{"formula": "Pd2Ni2GeTa", "sg": "No. 99", "xc": "rSCAN", "remark": "doubtful: it includes the strain energy of another functional's geometry", "formation energy per atom [eV atom⁻¹]": -0.20}
{"formula": "WMoPt2", "sg": "No. 123", "xc": "DFT (r2SCAN)", "formation energy per atom [eV atom⁻¹]": -0.23}
{"formula": "PbMoF6", "sg": "P312", "xc": "hybrid DFT (HSE06)", "formation energy per atom [eV atom⁻¹]": -2.57}
{"formula": "In2AlN2P", "sg": "P3m1", "xc": "DFT-PBEsol", "formation energy per atom [eV atom⁻¹]": -0.24}
{"formula": "C14H12N2S4", "sg": "No. 2", "xc": "r²SCAN+D3(BJ)", "formation energy per atom [eV atom⁻¹]": -0.01}
{"formula": "Ta2Se5", "sg": "No. 15", "xc": "DFT-PBEsol", "formation energy per atom [eV atom⁻¹]": -0.51}
{"formula": "Sr2NiCuAs2", "sg": "No. 187", "xc": "RPA@r²SCAN", "remark": "doubtful: it includes the strain energy of another functional's geometry", "formation energy per atom [eV atom⁻¹]": -0.89}
{"formula": "TaAl3 (tantalum trialuminide)", "sg": "No. 225", "observed": "TaAl3 (I4/mmm): formation enthalpy = -95.3 kJ/mol (298 K, Knudsen effusion mass spectrometry)", "xc": "PBEsol+SOC", "formation energy per atom [eV atom⁻¹]": 0.23}
{"formula": "As3Se3O", "sg": "No. 176", "xc": "WC", "remark": "doubtful: it includes the strain energy of another functional's geometry", "formation energy per atom [eV atom⁻¹]": -0.19}
{"formula": "RuTiTaO6", "sg": "No. 102", "xc": "DFT-PBEsol", "formation energy per atom [eV atom⁻¹]": -2.41}
{"formula": "Cr4AgZnS8", "sg": "No. 216", "xc": "DFT (r2SCAN)", "formation energy per atom [eV atom⁻¹]": -0.95}
{"formula": "TiMo2Se2Te4", "sg": "No. 156", "xc": "DFT (LDA)", "remark": "doubtful: it includes the strain energy of another functional's geometry", "formation energy per atom [eV atom⁻¹]": -0.48}
{"formula": "Sc6Ga2N", "sg": "No. 225", "xc": "DFT (LDA)", "remark": "doubtful: it includes the strain energy of another functional's geometry", "formation energy per atom [eV atom⁻¹]": -0.88}
{"formula": "Pb2SnTi3O9", "sg": "No. 65", "xc": "DFT (LDA)", "formation energy per atom [eV atom⁻¹]": -2.73}
{"formula": "NaAgMnH6", "sg": "No. 216", "xc": "RPA@r²SCAN", "remark": "doubtful: it includes the strain energy of another functional's geometry", "formation energy per atom [eV atom⁻¹]": 0.17}
{"formula": "LiCrTe2", "sg": "No. 164", "xc": "TPSS", "formation energy per atom [eV atom⁻¹]": -0.57}
{"formula": "Ba2Zn4Si3GeO14", "sg": "No. 6", "xc": "DFT (LDA)", "remark": "doubtful: it includes the strain energy of another functional's geometry", "formation energy per atom [eV atom⁻¹]": -2.62}
{"formula": "SiC (silicon carbide)", "sg": "No. 115", "observed": "SiC (β, cubic, F-43m): formation enthalpy = -65.3 kJ/mol (298 K)", "xc": "optB86b-vdW", "remark": "doubtful: it includes the strain energy of another functional's geometry", "formation energy per atom [eV atom⁻¹]": 0.54}
{"formula": "Ti2Br5Cl", "sg": "No. 38", "xc": "HSE06+D3(BJ)", "remark": "doubtful: a missing or small moment may come from starting with too little spin, or none", "formation energy per atom [eV atom⁻¹]": -1.64}
{"formula": "tetragonal rutile vanadium dioxide", "observed": "formation enthalpy = -713 kJ/mol (tetragonal)", "xc": "RPA@r²SCAN", "formation energy per atom [eV atom⁻¹]": -2.44}
{"formula": "La3Se4", "sg": "No. 166", "observed": "La3Se4 (I-43d): formation enthalpy = -1340 kJ/mol (298 K)", "xc": "DFT (LDA)", "remark": "doubtful: it includes the strain energy of another functional's geometry", "formation energy per atom [eV atom⁻¹]": -1.87}
{"formula": "Se3S", "sg": "No. 5", "case": "C2-type order, 50% pairs of dissimilar atoms", "xc": "DFT (LDA)", "remark": "doubtful: it includes the strain energy of another functional's geometry", "formation energy per atom [eV atom⁻¹]": 0.11}
{"formula": "Al5PAs3Sb", "sg": "C2", "case": "C2 order with 50% unlike pairs", "xc": "hybrid DFT (HSE06)", "formation energy per atom [eV atom⁻¹]": -0.55}
{"formula": "CoPd5", "sg": "Amm2", "xc": "PET-OMat-S (machine-learned potential)", "formation energy per atom [eV atom⁻¹]": 0.03}